{"formula": "Ru3CoAl4", "sg": "No. 65", "xc": "SCAN", "density of states within about 0.2 eV of the Fermi level [states/eV per atom]": 0.630}
{"formula": "NbMnC", "sg": "No. 189", "xc": "r²SCAN", "density of states within about 0.2 eV of the Fermi level [states/eV per atom]": 0.552}
{"formula": "Ni5CuAl4", "sg": "No. 123", "xc": "BEEF-vdW", "remark": "without LO-TO splitting", "highest zone-center phonon frequency [cm⁻¹]": 347}
{"formula": "CrSeBr (chromium selenide bromide)", "sg": "No. 12", "case": "magnetic configuration: parallel", "xc": "HSE12", "net magnetic moment [μB per atom]": 1.0}
{"formula": "BaRh3Zn2", "sg": "No. 191", "case": "-1.2% (0001) biaxial strain", "xc": "HSE", "remark": "doubtful: the average over energy may be far from the value at the Fermi level itself, and can even change the other way", "density of states within about 0.2 eV of the Fermi level [states/eV per atom]": 0.397}
{"formula": "Y3Co2Sn3", "sg": "C2/m", "case": "-2.25% biaxial strain in the (001) plane", "xc": "r²SCAN", "longest distance from Sn to its first shell of neighbours [Å]": 3.421, "strain normal to the (001) plane [%]": 1.730}
{"formula": "CoNiAl3", "sg": "Imm2", "xc": "revTPSS", "density of states within about 0.2 eV of the Fermi level [states/eV per atom]": 0.608}
{"formula": "Hf2Zn3Al3", "sg": "No. 47", "xc": "PET-MAD-S 1.6 (machine-learned potential)", "remark": "without LO-TO splitting", "highest zone-center phonon frequency [cm⁻¹]": 336}
{"formula": "NpSn3", "sg": "No. 221", "xc": "GGA-PBEsol", "formation energy [eV per atom]": -0.1}
{"formula": "NbMo2Se4Te2", "sg": "P-6m2", "xc": "HSE06+D3(BJ)", "largest spin moment on one atom [μB]": 0.325}
{"formula": "YRuIn5", "sg": "No. 123", "xc": "PBEsol+DMFT", "calculated band gap [eV]": 0.0}
{"formula": "Ca2AgHgAs2", "sg": "No. 187", "xc": "AM05", "density of states within about 0.2 eV of the Fermi level [states/eV per atom]": 0.247}
{"formula": "V3WC4", "sg": "P4/mmm", "xc": "MACE-MPA-0 (machine-learned potential)", "lowest optical phonon at the zone centre (negative if imaginary) [cm⁻¹]": 99.88}
{"formula": "Hf2Ni4ZnGa", "sg": "No. 164", "xc": "PET-OMat-S (machine-learned potential)", "bulk modulus [GPa]": 158}
{"formula": "AuGaS2", "sg": "No. 122", "case": "in the unit cell of AgGaS2", "xc": "r²SCAN", "calculated smallest direct gap [eV]": 0.307}
{"formula": "CH8AsN3O4", "sg": "No. 14", "xc": "MGGAC", "calculated band gap [eV]": 5.2}
{"formula": "Zn2In2GaGe", "sg": "P1", "xc": "r²SCAN", "formation energy [eV per atom]": 0.1}
{"formula": "C3H5Cl5NNb", "sg": "No. 33", "xc": "HSE06+D3(BJ)", "calculated smallest direct gap [eV]": 3.676}
{"formula": "CaBe2Ge2-type UCo2P2", "xc": "HISS", "density of states within about 0.2 eV of the Fermi level [states/eV per atom]": 0.210, "spin polarisation near the Fermi level [%]": 13.99, "largest spin moment on one atom [μB]": 1.855}
{"formula": "UCd2O5", "sg": "No. 15", "case": "+1% (001) biaxial strain", "xc": "r²SCAN", "remark": "doubtful: two programs disagree under PBEsol", "lattice constant b [Å]": 5.422, "longest distance from Cd to its first shell of neighbours [Å]": 2.483}
{"formula": "C24H22N2O4", "sg": "No. 2", "xc": "r²SCAN+D3(BJ)", "remark": "without LO-TO splitting", "highest zone-center phonon frequency [cm⁻¹]": 3237}
{"formula": "FeAu12In3", "sg": "No. 123", "xc": "GGA-PBEsol", "formation energy [eV per atom]": 0.0}
{"formula": "LaTlS2", "sg": "No. 166", "xc": "GGA-PBEsol", "hole mass (harmonic mean over directions) [m_e]": 0.396, "shear modulus (Hill average) [GPa]": 22.85, "Young's modulus (Hill average) [GPa]": 58.78, "elastic constant C11 [GPa]": 81.74, "elastic constant C12 [GPa]": 28.40}
{"formula": "C8H32B6CrO2", "sg": "No. 14", "case": "external pressure of 1.5 GPa", "xc": "rVV10", "remark": "not the ground state; doubtful: the cells may be in different spin or electronic states, so their differences needn't come from the stated change", "volume [Å³ per atom]": 8, "measured": "C8H32B6CrO2 (P21/c) at ambient pressure: volume = 8.84 Å³/atom (193 K, diffraction)"}